DFT results

HSE03 predicts that Zn<sub>4</sub>GeSiO<sub>8</sub> (I-4) (under uniaxial strain of +1% in the [110] direction) has a calculated lowest direct band-gap energy E<sub>dir</sub> of 3.903 eV.

GGA-PBEsol predicts that InAsO4 (P3121) (+2.4% biaxial strain in the (0001) plane) has a strain perpendicular to the (0001) plane of -0.940 %.

GGA-PBEsol gives LaBiAl2O6 (P4/mmm) a calculated energy band gap of 2.8 eV.

Measurements on unstrained HfO2 (P21/c) find a volume of 11.53 Å³/atom (diffraction). GGA-PBE predicts that tetragonal HfO<sub>2</sub> (-0.75% (001) biaxial strain) has a mean atomic volume of 11 Å^3/atom.

GGA-PBEsol predicts that a sheet of AlCl3 (+1% biaxial strain in its plane) has an elastic strain energy of 1.132 meV atom⁻¹ and an average in-plane stress σ<sub>2D</sub> (+ tensile, − compressive) of 0.511 N/m.

r2SCAN+D3(BJ) predicts that SnPtS4 (P3m1) has a mean atomic volume of 21 Å^3/atom.

GGA-PBEsol predicts that ScGaN<sub>2</sub> (R-3m) (under uniaxial strain of +3% in the [11-20] direction) (remark: doubtful) has a conduction-band effective mass of 0.51 m_e.

PET-OMat-S (machine-learned potential) gives Sc<sub>6</sub>BiSb (P-6m2) an E<sub>form</sub> of -0.4 eV per atom.

PET-OMat-S (machine-learned potential) predicts that HfZr<sub>3</sub>O<sub>8</sub> (I-42m) (under uniaxial strain of +0.5% in the [110] direction) has an elastic strain energy of 0.189 meV atom⁻¹ and a uniaxial stress (+ tensile, − compressive) of 1.073 GPa.

TPSS predicts that LiAuSn<sub>2</sub> (P-3m1) has a calculated energy band gap of 0.0 eV.

HSE gives Ge<sub>3</sub>Si (P-3m1) a calculated lowest direct band-gap energy E<sub>dir</sub> of 0.830 eV.

GGA-PBEsol gives WTi2VSi4 (Pmm2) (-0.75% biaxial strain in the (001) plane) a density of states within about 0.2 eV of the Fermi energy of 0.541 states/eV per atom.

GGA-PBEsol gives MgAgZn<sub>2</sub> (Fm-3m) a mean atomic volume of 16 Å^3/atom.

AM05 predicts that HfZrC<sub>2</sub> (R-3m) has a density of states within about 0.2 eV of the Fermi energy of 0.147 states/eV per atom.

r²SCAN predicts that PbTaAsO<sub>6</sub> (P312) has a lowest zone-center optical phonon frequency (negative if imaginary) of 56.50 cm⁻¹.

When SbRb3 (cubic, Li3Bi type, Fm-3m) is measured, the band gap is 1.0 eV (p-type). GW (G0W0@PBE) gives SbRb<sub>3</sub> (Fm-3m) (at the lattice parameters of SbK<sub>3</sub>) a calculated lowest direct band-gap energy E<sub>dir</sub> of 2.033 eV.